Calculated properties

Br substituting for S (site 3 of 3) in WMoS3Se in Pmc21 (1 in 12) was studied in HSE06+D3(BJ), where its calculated largest gap near EF equals 0.910 eV and its calculated energy gap between occupied and unoccupied states equals 0.000 eV.
Within DFT (LDA), ZrPd3 in I4/mmm (remark: doubtful: it includes the strain energy of another functional's geometry) is found to have an E_form of -0.79 eV atom⁻¹. When ZrPd3 (P63/mmc) is measured, the formation enthalpy is -337.6 kJ/mol (powder, direct synthesis calorimetry).
A neutral Se-on-Sn antisite (next to 4 Se and 2 Te) in Sn3TeSe3 in P21/m (28-atom cell, from the pure elements) was studied in rev-vdW-DF2 (remark: doubtful: it includes the strain energy of another functional's geometry), where its E_f equals 1.09 eV.
Within DFT-PBEsol, Pd substituting for Co (PdCo) in a sheet of CoO₂ (substituted fraction x = 1/12) is found to have a substitutional energy of 1.78 eV.
A two-dimensional structure of Mo₂HfO₈ in P3̄m1, #164 (1-layer) was studied in r²SCAN+rVV10, where its conduction band minimum below the vacuum level equals 5.34 eV.
Within PBEsol+DMFT, a neutral missing Ta atom (VTa) (site 2 of 3) in Al₂CrTa₃C₂ in P3m1, #156 (cell size N_atoms = 32) is found to have a long-time d-shell moment in the paramagnet (maximum over sites) of 0.345 μ_B and a maximum instantaneous local moment of a d shell of 1.993 μ_B.
Within WC, Zr substituting for Y (ZrY) in AuYSi in P6₃mc, #186 (substituted fraction x = 1/8) (remark: doubtful: it includes the strain energy of another functional's geometry) is found to have a substitutional energy of 1.07 eV.
PuTe2 in P4/nmm was studied in hybrid DFT (HSE06), where its average DOS within approximately ±0.4 eV of the Fermi level equals 0.246 states/eV per atom, its spin polarisation near the Fermi level equals 62.27 % and its maximum atom-resolved spin moment equals 4.912 μ_B.
Within hybrid DFT (HSE06), Ni substituting for Pd (NiPd) (next to 6 Sn and 3 Y) in SnPdY in P31m, #157 (substituted fraction x = 1/9) is found to have a substitutional energy of 0.87 eV.
The (110) surface of Sr2MgAu in P4/mmm (13.4 Å film) was studied in PET-OMat-S (machine-learned potential), where its surface energy γ equals 0.40 J/m2.
Be substituting for Sn (BeSn) in 4H-SnS₂ (substituted fraction x = 1/8) was studied in SCAN+rVV10 (remark: doubtful: it includes the strain energy of another functional's geometry), where its substitutional energy equals 0.32 eV.
Zr2SeS in Imma was studied in DFT (r2SCAN), where its E_form equals -1.51 eV atom⁻¹.
Within DFT-PBEsol, CdZnSiO4 in P2/m is found to have an E_form of -1.86 eV atom⁻¹.
Within DFT (r2SCAN), a B20 NiSi(001) slab in P2₁3, #198 (thickness t = 6.7 Å) is found to have a mean nearest-neighbour distance of 2.299 Å, a slab thickness between the outermost nuclei of 5.294 Å and a minimum distance between any two atoms of 2.268 Å.
Within MVS, a Bi₂MgO₆(001) slab in P4₂/mnm, #136 (thickness t = 14.7 Å) is found to have an ionization potential (IP) of 7.00 eV.
The (110) surface of Cs2NaTiCl6 in Fm-3m (10.9 Å film) was studied in DFT (r2SCAN), where its maximum atom-resolved spin moment equals 0.882 μ_B.
The (100) surface of Hf2Nb3TiC6 in C2/m (4.8 Å film) was studied in r²SCAN+SOC (remark: doubtful: it includes the strain energy of another functional's geometry), where its surface energy γ equals 3.70 J/m2.
Within rSCAN, Cd₄Ac₄As₃PO₄ in I4mm, #107 (remark: doubtful: it includes the strain energy of another functional's geometry) is found to have an E_form of -2.03 eV atom⁻¹.
A neutral Ni vacancy (9-fold site) in Pt3Ni3Ge4 in Amm2 (30-atom cell, from the pure elements) was studied in hybrid DFT (HSE06) (remark: doubtful: it includes the strain energy of another functional's geometry), where its E_f equals 1.03 eV.
Within B3LYP, N substituting for O (NO) in TeOF₂ in Pca2₁, #29 (25% N doping) (remark: doubtful) is found to have a calculated largest gap near EF of 2.170 eV.
A (100) thin film of CdBa₂B₂O₆ (~8 Å thick) was studied in HSE12s, where its conduction band minimum below the vacuum level equals 1.02 eV.
A (001) film of MgZrSn (about 8 Å thick (on the ordered crystal's own axes), with Ge for the outermost Sn) was studied in DFT (LDA), where its average DOS within approximately ±0.2 eV of the Fermi level equals 1.132 states/eV per atom.
Within hybrid DFT (HSE06), Rh2NiGe in Fm-3m is found to have a calculated band gap of 0.00 eV.
The (11-20) surface of ScSe in P-6m2 (16.3 Å film) was studied in DFT (r2SCAN), where its mean nearest-neighbour distance equals 2.708 Å, its slab thickness between the outermost nuclei equals 14.98 Å and its minimum distance between any two atoms equals 2.617 Å.
Within DFT (r2SCAN), a (010) thin film of BiRh₆Mg₅ (slab thickness ca. 13 Å, Miller indices {110} referred to the underlying cubic lattice) is found to have an average DOS within approximately ±0.2 eV of the Fermi level of 0.414 states/eV per atom.
A (100) film of Hf2IrSi2 (about 8 Å thick (on the ordered crystal's own axes), with Ru for the outermost Ir) was studied in vdW-DF2, where its calculated band gap equals 0.00 eV.
Within vdW-DF2, the (100) surface of TiVAs in P4/nmm (8.9 Å film) is found to have a calculated band gap of 0.00 eV.
Within DFT-PBEsol, an AuV₂S₄(110) slab in Imm2, #44 (thickness t = 12.3 Å) is found to have an average DOS within approximately ±0.2 eV of the Fermi level of 0.319 states/eV per atom.
Within DFT (r2SCAN), a neutral C-on-S antisite defect (CS) in Y₂CS in R3̄m, #166 (cell size N_atoms = 28) is found to have a calculated energy gap between occupied and unoccupied states of 0.000 eV.
Within hybrid DFT (HSE06), Hf substituting for Sc (HfSc) (6-fold site) in Sc₈C₃NS₃ in R3̄m, #166 (substituted fraction x = 1/16) is found to have an average DOS within approximately ±0.4 eV of the Fermi level of 0.227 states/eV per atom.
A neutral N interstitial defect (Nᵢ) in Zn₃IrHf₄ in Pmmm, #47 (cell size N_atoms = 32) was studied in SCAN+rVV10, where its average DOS within approximately ±0.4 eV of the Fermi level equals 0.488 states/eV per atom.
Co substituting for Fe (Co_Fe) in FeV₃Nb₂ in R3̄m, #166 (substituted fraction x = 1/4) was studied in DFT-PBEsol, where its substitutional energy equals 0.19 eV.